formula & space group & case & functional & remark & result & experiment \\
\hline
Bi2SSeTe & R3m, #160 & sheet, 3-layer & PBE+D3 & doubtful & EA 4.65 eV & - \\
HgPSe$_{3}$ & C2/c & two-dimensional crystal, number of layers: 2 & r2SCAN+D3(BJ) & - & average nearest-neighbor distance ⟨d$_{NN}$⟩ 2.265 Å; distance between the outermost atomic planes 11.13 Å; average layer-to-layer distance 6.798 Å & - \\
AlGa$_{2}$As$_{3}$ & Imm2 & - & PBE0@PBE & - & calculated VBM–CBM gap 2.24 eV & - \\
WTiO$_{4}$ & I$\bar{4}$m2 & (100) surface plane, film thickness 7.8 Å & r²SCAN & doubtful & E$_{vac}$ − E$_{F}$ 3.63 eV & - \\
CuSrBaO$_{3}$ & Pmmn & (100) surface plane, film thickness 7.4 Å & GGA-PBE & - & average nearest-neighbor distance ⟨d$_{NN}$⟩ 2.110 Å; geometric slab thickness excluding atomic radii 6.014 Å; minimum nearest-neighbour distance 1.921 Å & - \\
Ga$_{3}$AsN$_{2}$ & Cmc2$_{1}$ & point defect $\mathrm{V_{Ga}}^{0}$ (3-fold site), 36-atom supercell, elemental reference states & LDA & doubtful: it includes the strain energy of another functional's geometry & ΔE$_{f}$ 5.32 eV & - \\
CoMn$_{3}$ & Pm$\bar{3}$m & - & MEAM (force field) & - & aggregate shear-wave velocity V$_{S}$ 2.451 km s⁻¹; θ$_{D}$ from the mean sound velocity 360.2 K & - \\
AlVSb & P3$_{1}$12 & - & PET-OMat-S (machine-learned potential) & - & elastic stiffness constant C$_{44}$ 81.32 GPa; max. Γ phonon freq. (computed cell) 325.2 cm⁻¹ & - \\
rocksalt lithium chloride & - & (110) surface plane, film thickness 7.2 Å & PBE+D3 & - & calculated lowest direct bandgap 5.186 eV & bulk LiCl (Fm-3m): band gap 9.4 eV \\
cuprite dicopper oxide & - & (111) surface plane, film thickness 4.9 Å & GGA-PBEsol & - & EA 4.50 eV & Cu2O (cuprite, Pn-3m): electron affinity 3.2 eV \\
germanium disulphide (GeS$_{2}$) & - & point defect $\mathrm{In_{Ge}}$ in a sheet, 25% In doping & GGA-PBEsol & - & distance between the outermost atomic planes 3.208 Å; average nearest-neighbor distance at the 4-coordinate dopant site 2.438 Å; change in the in-plane area per atom 1.895 % & - \\
Th2S3-type dititanium trioxide & - & (001) surface plane, film thickness 4.1 Å & GGA-PBE & - & specific surface energy 1.67 J/m^2 & - \\
GeSi$_{3}$C$_{3}$Sn & Cm & (010) surface plane, film thickness 6.9 Å & GGA-PBE & - & EA 4.61 eV & - \\
Ga$_{4}$PN$_{2}$As & Amm2 & - & GGA-PBEsol & - & a 3.538 Å; lattice parameter b 7.132 Å; cell parameter along the c axis 10.07 Å; ρ$_{calc}$ 5.395 g/cm3; average nearest-neighbor distance ⟨d$_{NN}$⟩ 2.110 Å; average distance from P to its 4 nearest neighbors 2.302 Å & - \\
ZnCuBaAs$_{2}$ & I$\bar{4}$m2 & point defect $\mathrm{Ni_{Zn}}$, 20% Ni doping & r²SCAN & - & average DOS within approximately ±0.4 eV of the Fermi level 0.377 states/eV per atom & - \\
HfZr2TiN4 & P2/m & neutral N vacancy (next to 1 Hf, 2 Ti and 3 Zr), 32-atom cell & r²SCAN & - & mean outward displacement of first-shell atoms from the defect site 0.067 Å; largest atomic shift in the host crystal 0.118 Å & - \\